tetragonal Zr3Si2OS3 in P4/nmm
functional: PBE
shear modulus: 87.9 GPa
Young's modulus: 217 GPa

KCuHfSe3 in Cmcm
functional: HSE06
computed band gap: 1.17 eV
observed: KCuHfSe3 (P21/m): band gap 1.3 eV (powder, diffuse reflectance)

monoclinic WGdB2 in C2/m
functional: r²SCAN
density: 11.18 g/cm³
cohesive energy: 6.41 eV/atom
states at Fermi level: 0.32 per eV per atom

cubic K2GeH6 in Fm-3m
functional: HSE06
computed band gap: 1.94 eV